formula & symmetry & system & functional & remark & result & experiment \\
\hline
YFeO3 & P63/mmc & +1.5% biaxial strain in the (0001) plane & r²SCAN & not the ground state & out-of-plane strain ε$_⊥$ for the (0001) orientation -1.822 % & - \\
Mg$_2$NbGeO$_6$ & R3 & - & GGA-PBE & - & density 4.623 g/cc; mean nearest-neighbor separation 1.955 Å; lattice parameter a 5.232 Å; lattice constant c 14.10 Å; average distance from the Nb site to its 6 nearest neighbors 2.040 Å & - \\
MoSSe & P-3m1 & - & PBE+D3(BJ) & - & calculated band gap E$_g$ 0.55 eV & MoSSe (Janus 1H monolayer, P3m1): optical gap 1.75 eV (monolayer, 77 K, photoluminescence) \\
CaRh$_2$ & Fd-3m & at 2.5 GPa & PET-OMat-S (machine-learned potential) & - & V/N 17.7 Å³/atom & - \\
InGaAlP$_3$ & P3m1 & on the lattice of InGaAlAs3 & GGA-PBEsol & - & G$_H$ 38.44 GPa; Hill-averaged Young's modulus 89.82 GPa; elastic stiffness constant C$_{11}$ 99.81 GPa; elastic stiffness constant C$_{12}$ 19.71 GPa; elastic stiffness constant C$_{13}$ 13.85 GPa & - \\
Lu$_2$RhCoC$_2$ & Pmmm & -1.5% biaxial strain in the (100) plane & GGA-PBE & - & calculated band gap E$_g$ 0.00 eV & - \\
TlVGe$_2$O$_6$ & C2/c & - & PBE+U & - & maximum spin magnetic moment on a single atom 1.890 μ_B & - \\
MgAg$_2$GeTe$_4$ & I-4 & -2.4% biaxial strain in the (001) plane & GGA-PBEsol & - & V/N 30.4 Å³/atom & - \\
FeTeSe & Pmn2$_1$ & - & GGA-PBE & - & lattice parameter a 3.759 Å; unit cell dimension b 5.022 Å; lattice constant c 6.028 Å; density 7.659 g/cc; mean nearest-neighbor separation 2.452 Å; minimum distance from Se to its nearest neighbors 2.424 Å & - \\
CdI2-type SnSe$_2$ & - & - & DFT-LDA & - & bulk modulus B$_0$ 38 GPa & - \\
PtNiGeSi & Pm & at 5 GPa & GGA-PBEsol & - & longest Pt bond length in the first coordination shell 2.890 Å; relative change in volume ΔV/V$_0$ -2.644 % & - \\
MoReS$_4$ & P-6m2 & - & r²SCAN & - & DOS near E$_F$ (about ±0.2 eV) 0.394 states/eV per atom; spin polarisation in the vicinity of the Fermi level 62.60 %; maximum spin magnetic moment on a single atom 0.784 μ_B & - \\
RhCo & Fd-3m & - & GGA-PBEsol & - & density 10.96 g/cc; mean nearest-neighbor separation 2.588 Å; lattice parameter a 7.321 Å & - \\
NaBiCl4 & - & sheet, +1% biaxial strain in its plane & HSE06@PBE & - & calculated minimum direct energy gap 3.975 eV & - \\
NbSc2NaO6 & P4mm & - & DFT-LDA & doubtful & m$_h$* (harmonic average over directions) 1.786 mₑ & - \\
GeSSe & - & sheet & HSE & - & calculated minimum direct energy gap 1.388 eV & - \\
MnZnTe$_2$ & P-4m2 & -0.75% biaxial strain in the (001) plane & MACE-MPA-0 (machine-learned potential) & - & V/N 31.1 Å³/atom & - \\
Hf$_4$WC$_5$ & R-3m & - & MACE-MPA-0 (machine-learned potential) & without LO-TO splitting & ω$_{max}$(Γ) 685 cm^-1 & - \\
AuLi$_2$AsS$_4$ & P-42m & - & DFT-LDA & doubtful: it includes the strain energy of another functional's geometry & ΔE$_f$ -0.57 eV atom⁻¹ & - \\
SrAlGeH & P3m1 & - & GGA-PBE & - & CBM effective mass 0.22 mₑ & - \\
ordered Mg$_{0.5}$Zn$_{0.5}$O & Pmc2$_1$ & -1% uniaxial strain along [100] & PET-OMat-S+D3(BJ) (machine-learned potential) & - & V/N 12.0 Å³/atom & - \\
TlAlF4 & P4/mmm & -1.5% uniaxial strain along [001] & RPBE & - & V/N 15.4 Å³/atom & unstrained TlAlF4 (P4/mmm): volume 14.36 Å³/atom (diffraction) \\
Mg2SSe & P-4m2 & -1% biaxial strain in the (001) plane & GW (G₀W₀@LDA) & - & calculated band gap E$_g$ 4.03 eV & - \\
BeHg3Zn2S6 & Cm & - & r²SCAN & - & m$_h$* (harmonic average over directions) 0.353 mₑ & - \\
macedonite (PbTiO$_3$) & - & +3.6% biaxial strain in the (100) plane, other dimensions held & GGA-PBE & doubtful: it includes the strain energy of another functional's geometry & energy difference ΔE with respect to the unstrained lattice -8.509 meV per atom & - \\
Hf$_3$N$_4$ & Fd-3m & - & WC & - & calculated band gap E$_g$ 0.80 eV & Hf3N4 (I-43d): band gap 2.05 eV (soft X-ray absorption and emission spectroscopy) \\
CuBiTe$_2$ & R3m & - & GGA-PBEsol & - & ΔE$_f$ 0.06 eV atom⁻¹ & CuBiTe2 (phase not stated): formation enthalpy -61.3 kJ/mol (298 K, EMF) \\
ordered PbSe$_{0.5}$Te$_{0.5}$ & P2$_1$/m & - & r²SCAN+rVV10 & - & density 8.161 g/cc; mean nearest-neighbor separation 3.113 Å; lattice parameter a 8.931 Å; unit cell dimension b 4.471 Å; lattice constant c 13.41 Å; lattice parameter β (conventional cell) 109.3 ° & - \\
AuScCl4 & C2/m & at 6 GPa & PET-MAD-S 1.6+D3(BJ) (machine-learned potential) & - & minimum optical phonon frequency ω$_{min}$ at the Γ point (imaginary modes negative) -44.01 cm^-1 & - \\
collapsed tetragonal CaFe$_2$As$_2$ & - & - & MACE-MPA-0 (machine-learned potential) & - & ΔE$_f$ -0.53 eV atom⁻¹ & - \\
Fe2Ag4GaSi & R-3m & - & SevenNet-l3i5 (machine-learned potential) & - & ΔE$_f$ 0.29 eV atom⁻¹ & - \\
cubic GaP & - & - & GW (G₀W₀@PBE) & - & calculated band gap E$_g$ 2.09 eV & band gap 2.26 eV (cubic, 300 K) \\